Simulation summary

formula & symmetry & system & experiment & method & remark & result \\
\hline
V₃Ir₂CrO₁₂ & #74 & - & - & r2SCAN+U & - & ΔE_f -1.9 eV/atom \\
AuCuTl₂Ge₂Te₆ & #15 & - & - & DFT (r2SCAN) & - & magnetization M 0.0 μ_B/atom \\
ZnGa7 & Pm & spin-orbit: if heavy & - & r2SCAN with the coupling to phonons & - & γ (r2SCAN, with SOC correction if any) 5.51 mJ/(mol K²) \\
CdTiSiO5 & C2/c & - & - & HSE06+D3 & - & computed electronic band gap 4.3 eV \\
ZnSb2O6 & P42/mnm & temperature: 300 & - & Boltzmann equation in PET-MAD, on a structure that the potential relaxed and DFT didn't & - & wave-like tunneling fraction of κ_L at 300 K from the Boltzmann transport equation with a machine learning potential 2.08 %; relative contribution of four-phonon processes to the scattering of heat-carrying modes at 300 K, from the Boltzmann transport equation with a machine-learned potential 6.4 %; Λ_50 at 300 K (phonon BTE, MLIP) 51.7 nm; κ_L along a at 300 K (MLIP, BTE) 18.02 W/m-K; κ_ph,b (300 K, MLIP + BTE) 18.02 W/m-K; lattice thermal conductivity along the c axis at 300 K (BTE, MLIP) 17.86 W/m-K \\
In₂Th₃Y & #42 & - & - & DFT (r2SCAN) & - & α_V/3 at 300 K (r2SCAN, full QHA) 12.5 ppm/K; degree of cancellation of the positive thermal expansivity contribution by negative-γ phonon modes at T = 300 K (r2SCAN meta-GGA) 0.00 %; thermal expansion mismatch (r2SCAN mean α_L over 300–1000 K vs. 8 × 10⁻⁶/K) 4.3 ppm/K \\
Mg₅SiSb & #123 & - & - & DFT (r2SCAN) & - & magnetization M 0.0 μ_B/atom \\
Ta₂Ti₂Sr₃KO₁₂ & #123 & - & - & DFT (r2SCAN) & - & average volume per atom 12 Å3/atom \\
AlSbO₄ & #13 & - & - & r2SCAN, at 300 K with vibrations & - & mean atomic volume at T = 300 K (r²SCAN, lattice vibrations included) 10.09 Å3/atom \\
Ga₂Sb₂Te₅ & #164 & - & - & r2SCAN+rVV10 & - & computed direct gap E_g^dir 0.38 eV \\
GeSi (201̄) surface & #4 & - & - & DFT (r2SCAN) & - & γ_surf 1.3 J/m2 \\
CuBe2BSe4 & I-42m & - & - & DFT (r2SCAN) & - & clamped-ion permittivity ε_∞ computed with the r2SCAN functional 6.96 \\
Li₂Si & #166 & - & - & DFT (r2SCAN) & - & transport spin polarisation P_t (negative for minority spin) 0.00 %; minimum plasma frequency over all directions 2.43 eV; ħω_p (largest principal component) 4.78 eV; resistivity–mean free path product 23.1 10⁻¹⁶ Ω m²; best-axis ρλ product 17.5 10⁻¹⁶ Ω m²; worst-axis ρλ product 65.8 10⁻¹⁶ Ω m² \\
Ni₂Fe & #139 & - & - & DFT (r2SCAN) & - & ΔE_f -0.1 eV/atom \\
SrCrF5 & C2/c & - & - & r2SCAN+U & - & largest local moment 2.37 μ_B; saturation magnetization 0.00 T; energy of the lowest non-ferromagnetic order relative to the ferromagnetic state -3 meV per magnetic atom \\
PdSi₃As₄ & #121 & - & - & DFT (r2SCAN) & - & ΔE_f -0.1 eV/atom \\
GeO₂ & #12 & - & GeO2 (rutile-type, P42/mnm): highest zone-centre phonon = 873 cm⁻¹ (300 K, micro-Raman spectroscopy) & B3LYP & without LO-TO splitting & top zone-centre optical mode 815 1/cm \\
PtBiSe & #198 & - & - & r2SCAN, intrinsic part, bands filled at 300 K & two meshes differ by 32 & r²SCAN intrinsic SHC for a spin current polarized along its flow direction 48 ħ/e S/cm \\
Tb5Fe12As7 & P4/mmm & double counting: fixed, bands: r2scan, kelvin: 600 & - & r2SCAN+DMFT at 600 K with a fixed double counting & - & relative resistivity variation (assumed scattering rate 1/τ → 0.1/τ) 17 %; paramagnetic PF (DMFT, 600 K) 0.1 μW/(cm K²); κ_el (DMFT, PM phase, T = 600 K) 6.1 W/m-K \\
BiY₃Sb₂ & #71 & spin-orbit: if heavy & - & Ziman's formula (on r2SCAN's electron-phonon coupling, with PBEsol's spin-orbit correction) & - & d ln ρ_e-ph/dT at T = 300 K (r2SCAN, SOC-corrected where applicable) 0.356 % per K \\
Cd₃CuPd₅ & #107 & spin-orbit: if heavy & - & DFT (r2SCAN) & - & minimum over directions of the phonon-limited resistivity ρ at 300 K (r2SCAN, with SOC correction if any) 3.46 micro-ohm cm; r2SCAN electrical resistivity anisotropy ratio (max/min, including any SOC correction) 1.07; r2SCAN Ziman electron-phonon resistivity at 77 K, SOC-corrected where applicable 0.67 micro-ohm cm; d ln ρ_e-ph/dT at T = 300 K (r2SCAN, SOC-corrected where applicable) 0.350 % per K; Drude transport lifetime τ_tr at T = 300 K 37.2 fs; ħω_p (r²SCAN) 6.11 eV \\
Fe₄HfP₁₂ & #204 & - & - & DFT (r2SCAN) & - & ρ_calc 5.60 g/cm³; decomposition energy ΔE_d (compound minus competing phases) 86 meV per atom; cohesive energy of the solid 4.29 eV/atom; N(E_F) 0.05 per eV per atom \\
ZnCdAs₄ & #22 & - & - & r2SCAN+rVV10 & - & average volume per atom 23 Å3/atom \\
Bi₂Ti₆K & #123 & - & - & DFT (r2SCAN) & - & average volume per atom 24 Å3/atom \\